Computed values

1. ilmenite nickel titanate [#148], under biaxial strain of +2.4% in the (0001) plane: DFT-PBE volume 10.5 Å³/atom [expt.: unstrained NiTiO3 (R-3): volume = 10.11 Å³/atom (diffraction)]
2. simple cubic Bi [Pm-3m]: DFT-PBE lattice parameter a 3.278 Å, mass density 9.855 g/cm³, mean distance to the closest neighbouring atom 3.278 Å [expt.: Bi (native bismuth, R-3m): density = 9.8 g/cm³]